Calculated properties

formula, space group, experiment, theory, volume [Å³ per atom]
Al2Se3 (aluminum selenide), #156, Al2Se3 (Cc): volume = 24.63 Å³/atom (diffraction), rVV10, 23.8
LaAuO, #166, -, PBEsol, 20.5
In3AlSb2As2, #38, -, PET-OMAD-S (machine-learned potential), 29.9
HfSe3, P21/m, -, HSE06+D3, 23.7
Pd3Au3Ag, P63/m, -, EAM (force field), 16.0
LaSb2O4Br, #123, -, PBEsol, 16.8
Ti6ZnSn, P4/mmm, -, PBEsol, 16.4
Mg3Y3RhAgZn, #174, -, PBEsol, 21.7
Hf2ZrN2, #160, -, PBEsol, 13.8
K2MnI3Cl3, #42, -, N12, 33.1
Ta2MoGa, #123, -, PET-MAD-S 1.6 (machine-learned potential), 16.5
BeHfSi, #194, -, r²SCAN, 14.0